We ran HSE06@PBE on NaIO2Cl2 (Cmcm) and found that its theoretical smallest direct gap is 4.109 eV.

We ran HSE06@PBE on K2NaAlF6 (Fm-3m) (+3% biaxial strain in the (110) plane) and found that its theoretical smallest direct gap is 9.092 eV.

We ran HSE06@PBE on Ga2AlBAs4 (Pm) (at 1.5 GPa) and found that its theoretical smallest direct gap is 1.367 eV.

We ran GW (G₀W₀@PBE) on ordered Al0.5Ga0.5N (P3m1) ((11-20) plane strained biaxially by -3%) and found that its theoretical smallest direct gap is 4.543 eV.

When RbKHgO2 (I4mm) (under uniaxial strain of +2.4% in the [001] direction) is calculated with PBE0@PBE, the theoretical smallest direct gap is 4.207 eV.

When a 2D sheet of SnSSe is calculated with HSE06, the theoretical smallest direct gap is 1.697 eV.

When hexagonal yttria (P-3m1) is calculated with AM05, the theoretical smallest direct gap is 4.359 eV. In experiments on Y2O3 (Ia-3), the band gap is 5.5 eV.

When ordered Sc0.125Ga0.5Al0.375N (Pm) is calculated with PBE0, the theoretical smallest direct gap is 4.714 eV.

When KYO2 (R-3m) is calculated with mBJ, the theoretical smallest direct gap is 5.846 eV.

We ran HSE06@PBE on antimonselite (antimony triselenide) ((100) plane strained biaxially by +2%) and found that its theoretical smallest direct gap is 1.498 eV. As measured, unstrained Sb2Se3 (Pnma) has a smallest direct gap of 1.22 eV.

When Rb2ScAgBr6 (Fm-3m) is calculated with HSE06, the theoretical smallest direct gap is 4.349 eV.

When ordered MoSe1.5Te0.5 (P3m1) ((0001) plane strained biaxially by +2.4%) is calculated with r²SCAN (remark: doubtful: the gap is so narrow that the bands may be crossed or inverted), the theoretical smallest direct gap is 0.589 eV. Experiment gives MoSe1.5Te0.5 (alloy, P63/mmc) an optical gap of 1.42 eV (1 layer, photoluminescence peak).

When orthorhombic sodium hydroxide is calculated with PBE0@PBE, the theoretical smallest direct gap is 5.568 eV.

We ran PBE0@PBE on Al6P5As (P-4m2) (at 4 GPa) and found that its theoretical smallest direct gap is 2.761 eV.

We ran GW (G₀W₀@PBE) on ordered Sr0.5Ca0.5O (P4/mmm) and found that its theoretical smallest direct gap is 5.365 eV.

When ordered Hg0.2Zn0.8S (R3m) is calculated with PBE0, the theoretical smallest direct gap is 2.517 eV.